[DFT (r2SCAN)] cubic Pa-Cu-In compound PaCu₂In (space group Fm3̄m, no. 225): lowest principal value of ρ_e-ph at 300 K from the r2SCAN functional = 16.51 μΩ·cm
[DFT (r2SCAN)] MgNi3Si2 (space group Imm2): lowest principal value of ρ_e-ph at 300 K from the r2SCAN functional = 22.17 μΩ·cm, resistivity anisotropy ρ_max/ρ_min (r2SCAN) = 1.43, phonon contribution to the resistivity at 77 K (Ziman formula, r2SCAN meta-GGA) = 3.74 μΩ·cm, temperature coefficient of the phonon-limited resistivity at 300 K in r2SCAN = 0.382 % per K, Drude momentum relaxation time at T = 300 K calculated with r²SCAN = 19.4 fs, intraband plasma energy at the r2SCAN level = 3.09 eV
[DFT (r2SCAN)] AlB2-type MgB2 (space group P6/mmm): lowest principal value of ρ_e-ph at 300 K from the r2SCAN functional = 6.28 μΩ·cm, resistivity anisotropy ρ_max/ρ_min (r2SCAN) = 1.04, phonon contribution to the resistivity at 77 K (Ziman formula, r2SCAN meta-GGA) = 0.08 μΩ·cm, temperature coefficient of the phonon-limited resistivity at 300 K in r2SCAN = 0.644 % per K, Drude momentum relaxation time at T = 300 K calculated with r²SCAN = 15.1 fs, intraband plasma energy at the r2SCAN level = 7.10 eV [lab value: plasma energy 6.3 eV (roughly, along c, from the spectral weight below 1.7 eV, at room temperature, by ellipsometry and reflectivity, on a single crystal)]
[DFT (r2SCAN)] orthorhombic yttrium mercury sulfide Y₃HgS (space group Pnma, no. 62): lowest principal value of ρ_e-ph at 300 K from the r2SCAN functional = 43.37 μΩ·cm
[DFT (r2SCAN)] rhombohedral Ca-La-Ir compound CaLa₃Ir₈ (space group R3m, no. 160): lowest principal value of ρ_e-ph at 300 K from the r2SCAN functional = 129.54 μΩ·cm, resistivity anisotropy ρ_max/ρ_min (r2SCAN) = 1.25, phonon contribution to the resistivity at 77 K (Ziman formula, r2SCAN meta-GGA) = 29.72 μΩ·cm, temperature coefficient of the phonon-limited resistivity at 300 K in r2SCAN = 0.343 % per K, Drude momentum relaxation time at T = 300 K calculated with r²SCAN = 5.1 fs, intraband plasma energy at the r2SCAN level = 2.63 eV
[DFT (r2SCAN)] hexagonal niobium aluminum carbide Nb₃AlC₂ (space group P6₃/mmc, no. 194): lowest principal value of ρ_e-ph at 300 K from the r2SCAN functional = 50.24 μΩ·cm
[DFT (r2SCAN)] hexagonal Ba-Ag-Zn compound BaAg₂Zn₃ (space group P6/mmm, no. 191): lowest principal value of ρ_e-ph at 300 K from the r2SCAN functional = 20.15 μΩ·cm, resistivity anisotropy ρ_max/ρ_min (r2SCAN) = 2.53, phonon contribution to the resistivity at 77 K (Ziman formula, r2SCAN meta-GGA) = 7.65 μΩ·cm, temperature coefficient of the phonon-limited resistivity at 300 K in r2SCAN = 0.340 % per K, Drude relaxation time at 300 K = 4.7 fs, intraband plasma energy at the r2SCAN level = 5.55 eV
[DFT (r2SCAN)] η2-CuAl: lowest principal value of ρ_e-ph at 300 K from the r2SCAN functional = 4.06 μΩ·cm, resistivity anisotropy ρ_max/ρ_min (r2SCAN) = 1.54, phonon contribution to the resistivity at 77 K (Ziman formula, r2SCAN meta-GGA) = 0.56 μΩ·cm, temperature coefficient of the phonon-limited resistivity at 300 K in r2SCAN = 0.386 % per K, Drude momentum relaxation time at T = 300 K calculated with r²SCAN = 22.1 fs, intraband plasma energy at the r2SCAN level = 6.81 eV
[DFT (r2SCAN)] orthorhombic titanium iridium silicide TiIrSi (space group Pnma, no. 62): lowest principal value of ρ_e-ph at 300 K from the r2SCAN functional = 127.49 μΩ·cm
[DFT (r2SCAN)] tetragonal calcium palladium germanide CaPd₅Ge (space group P4/mmm, no. 123): lowest principal value of ρ_e-ph at 300 K from the r2SCAN functional = 7.60 μΩ·cm, resistivity anisotropy ρ_max/ρ_min (r2SCAN) = 1.08, phonon contribution to the resistivity at 77 K (Ziman formula, r2SCAN meta-GGA) = 1.42 μΩ·cm, temperature coefficient of resistivity (TCR) due to electron-phonon scattering at 300 K = 0.355 % per K, Drude momentum relaxation time at T = 300 K calculated with r²SCAN = 32.8 fs, intraband plasma energy at the r2SCAN level = 4.33 eV
[DFT (r2SCAN)] W5Mo7 (space group P2/m): lowest principal value of ρ_e-ph at 300 K from the r2SCAN functional = 5.74 μΩ·cm
[DFT (r2SCAN)] Nb3Mo3Al2 (space group R32): lowest principal value of ρ_e-ph at 300 K from the r2SCAN functional = 117.78 μΩ·cm, resistivity anisotropy ρ_max/ρ_min (r2SCAN) = 1.01, phonon contribution to the resistivity at 77 K (Ziman formula, r2SCAN meta-GGA) = 17.08 μΩ·cm, temperature coefficient of the phonon-limited resistivity at 300 K in r2SCAN = 0.366 % per K, Drude momentum relaxation time at T = 300 K calculated with r²SCAN = 4.5 fs, intraband plasma energy at the r2SCAN level = 3.03 eV